Calculations on TiTaO4 (I41md) with OFR2 yield a density of states within about 0.4 eV of the Fermi level of 0.316 states/eV per atom, a spin polarisation near the Fermi level of 67.81 % and a largest spin moment on one atom of 0.759 μB.

Calculations on ordered Sc0.25In0.75N (P-43m) with HISS yield a lowest optical phonon at the zone centre (negative if imaginary) of 131.8 cm⁻¹.

With PET-MAD-S 1.6 (machine-learned potential), we obtain for Mo8Pd (I4/mmm) a bulk modulus of 193 GPa.

With BEEF-vdW, we obtain for Cs2AgAuTe2 (P-6m2) (-1% uniaxial strain along [0001]) a lowest optical phonon at the zone centre (negative if imaginary) of 28.72 cm⁻¹.

Calculations on 3R-molybdenum diselenide with GFN1-xTB (tight binding) (remark: doubtful: it relaxed to a cell whose proportions differ from the given one's by over 8%) yield a volume of 20 Å³/atom.

Calculations on Hf2AuNi (Amm2) with DFT-r2SCAN yield a volume of 18 Å³/atom.

In the lab, InAs0.6Sb0.4 (random alloy without CuPt ordering, F-43m) shows a band gap of 0.12 eV (film, 13 K, photoluminescence). With DFT-r2SCAN, we obtain for ordered InAs0.6Sb0.4 (I-4m2) a calculated band gap of 0.0 eV.

With DFT-PBEsol, we obtain for Ga3B2Sb5 (R3m) (remark: without LO-TO splitting) a highest zone-center phonon frequency of 560 cm-1.

With DFT-PBEsol, we obtain for Sr2Li2CoO2S2 (I4/mmm) ([001] axis strained uniaxially by +1.5%) a lattice constant a of 3.802 Å, a lattice constant c of 19.35 Å, a density of 4.086 g/cm³, a mean distance to the nearest neighbour of 2.282 Å, a shortest distance from O to its first shell of neighbours of 1.901 Å and a longest distance from O to its first shell of neighbours of 1.901 Å.

Calculations on ordered LiNaSe0.5Te0.5 (P4mm) with PET-OMat-S (machine-learned potential) (remark: without LO-TO splitting) yield a highest zone-center phonon frequency of 360 cm-1.

With DFT (LDA), we obtain for SrRhGeSi2 (I4mm) a density of states within about 0.2 eV of the Fermi level of 0.382 states/eV per atom.

With SevenNet-0 (machine-learned potential), we obtain for ordered Al0.25Ga0.75O (C2) a volume of 14 Å³/atom.